Computed values

Task: estimate the DFT (r2SCAN) result for a (100) film of VO2 (thickness: approx. 9 Å).
Answer: work function 5.96 eV

Task: estimate the DFT (PBEsol) result for cubic Li4Zn4AsP3 (No. 215).
Answer: hole mass (harmonic mean over directions) 0.196 m_e, shear modulus (Hill average) 52.23 GPa, Young's modulus (Hill average) 124.7 GPa, highest zone-centre vibration of the computed cell 408.8 cm⁻¹, energy of mixing from LiZnP and LiZnAs in the F-43m structure 3.629 meV/atom and Poisson's ratio (Hill average) 0.194

Task: estimate the DFT (PBE) result for B20 MnSi.
Answer: volume 11.5 Å³ per atom
When MnSi (P213) is measured, the volume is 11.82 Å³/atom (diffraction).

Q: What does LDA (VWN) give for beta′-AgCd?
A: The density of states within about 0.4 eV of the Fermi level is 0.250 states/eV per atom.

Q: What does rev-vdW-DF2 give for trigonal Ge2SbGaTe5 (No. 156)?
A: The lattice constant a is 4.195 Å and the lattice constant c is 16.77 Å.

Task: estimate the DFT (r2SCAN) result for the (0001) surface of 4H-Ag (P63/mmc) (7.0 Å film) (remark: doubtful).
Answer: work function 4.42 eV
As measured, Ag (Fm-3m) has a work function of 4.3 eV (approximate).

Task: estimate the BLYP result for the orthorhombic TiNiGe (001) surface (No. 62) (14.1 Å thin film) (remark: doubtful: it includes the strain energy of another functional's geometry).
Answer: surface energy 1.66 J/m²

Task: estimate the DFT (PBEsol) result for the trigonal Al5GaN6 (10-10) surface (No. 157) (14.1 Å thin film).
Answer: surface energy 2.41 J/m²

Task: estimate the DFT (PBEsol) result for O substituting for N in willemite-II Si3N4 (I-43d) (6.25% O).
Answer: lattice constant a 6.473 Å, mean distance from the doped site to its 3 nearest neighbours 1.819 Å and change in volume per atom 0.715 %

Q: What does DFT (r2SCAN) give for a neutral H interstitial in Ge3Si (P-6m2) (32-atom cell)?
A: The largest shift of a host atom is 0.502 Å.

Task: estimate the HSE06@PBE result for orthorhombic NaLiMg2F6 (No. 38).
Answer: calculated band gap 9.28 eV

Q: What does HSE06@PBE give for In_{Ga} in monoclinic Ga2Al2GeO8 (No. 12) (1 out of 4)?
A: The calculated widest gap near the Fermi level is 4.356 eV and the calculated gap between filled and empty levels is 4.356 eV.

Q: What does DFT (PBE) give for Ge_{Sb} (site 2 of 5) in monoclinic In2Ga4PSb5 (No. 6) (1 out of 10)?
A: The density of states within about 0.4 eV of the Fermi level is 0.155 states/eV per atom.

Task: estimate the DFT (r2SCAN) result for a neutral Hf vacancy (site 2 of 2) in Hf2GeSiO8 (I-4) (24-atom cell, from the pure elements) (remark: doubtful: it includes the strain energy of another functional's geometry).
Answer: formation energy 19.50 eV

Q: What does SevenNet-0 (machine-learned potential) give for V_{O} (q = 0) (next to 2 Al and 1 Ge) in monoclinic Al4GeO8 (No. 12) (26-atom cell, chemical potentials of the pure elements)?
A: The formation energy is 5.45 eV.

Task: estimate the DFT (LDA) result for Se_{As} in CuAu-ordered Ga0.5Al0.5As (1 out of 16).
Answer: calculated widest gap near the Fermi level 0.747 eV and calculated gap between filled and empty levels 0.000 eV

Q: What does DFT (PBE) give for hexagonal NbC (No. 194)?
A: The density of states within about 0.2 eV of the Fermi level is 0.464 states/eV per atom and the mean Fermi velocity is 5.802 10⁵ m/s.

Task: estimate the DFT (PBEsol) result for the (0001) surface of β-MoSi2 (P6222) (10.9 Å film).
Answer: work function 4.28 eV
In the lab, MoSi2 (I4/mmm) shows a work function of 4.5 eV (approximate mid-value of reported values).

Q: What does HSE06@PBE give for a sheet of orthorhombic SnGePCl (No. 31) (N = 2 layers)?
A: The ionization energy is 5.80 eV.

Task: estimate the rev-vdW-DF2 result for monoclinic Hf2CN (No. 12).
Answer: calculated band gap 0.00 eV

Q: What does hybrid DFT (HSE06) give for the monoclinic ZnCd2Hg3S3Te3 (010) surface (No. 8) (19.5 Å thin film)?
A: The calculated smallest direct gap is 0.890 eV.

Q: What does SCAN give for the (10-10) surface of wurtzite BP (P63mc) (11.0 Å film)?
A: The electron affinity is 4.47 eV.

Q: What does DFT (PBEsol) give for the (010) surface of Ba2LaNbO6 (C2/m) (6.1 Å film)?
A: The electron affinity is 2.27 eV.

Q: What does DFT (PBE) give for V_{Al} (q = 0) in trigonal ScInAlN3 (No. 156) (supercell of 24 atoms) (remark: doubtful: the moment doesn't fit the electron count, so bands are partly filled on this k-mesh)?
A: The net spin moment of the cell is 1.282 μB and the largest spin moment on one atom is 0.262 μB.

Task: estimate the DFT (r2SCAN) result for As_{S} in a sheet of Cu2WS4 (doped with 25% arsenic).
Answer: lattice constant a 5.468 Å, height between the outermost atoms 2.615 Å, mean distance from the doped site to its 3 nearest neighbours 2.395 Å and change in area per atom 1.700 %

Q: What does DFT (LDA) give for a neutral S vacancy in a sheet of NbS2 (36-atom cell)?
A: The density of states within about 0.4 eV of the Fermi level is 0.386 states/eV per atom.

Task: estimate the HSEsol result for trigonal ScGaAlN3 (No. 156).
Answer: calculated band gap 2.51 eV

Task: estimate the DFT (PBEsol) result for orthorhombic ZrWS2 (No. 25).
Answer: density of states within about 0.4 eV of the Fermi level 0.542 states/eV per atom

Task: estimate the PBE+D3(BJ) result for cubic KCl (No. 221).
Answer: bulk modulus 23 GPa
When it is measured, the bulk modulus is 28.7 GPa (8-coordinate, high-pressure phase).

Q: What does DFT (PBE) give for V_{As} (q = 0) in rhombohedral GaAlAsSb (No. 160) (28-atom cell, chemical potentials of the pure elements) (remark: doubtful: it includes the strain energy of another functional's geometry)?
A: The formation energy is 2.85 eV.

Task: estimate the hybrid DFT (HSE06) result for trigonal GeSi2 (No. 156).
Answer: calculated widest gap near the Fermi level 1.123 eV and calculated gap between filled and empty levels 1.123 eV

Task: estimate the PBE+D3(BJ) result for a neutral Mo-on-Zr antisite in ZrMoS4 (P-6m2) (54-atom cell).
Answer: density of states within about 0.4 eV of the Fermi level 0.241 states/eV per atom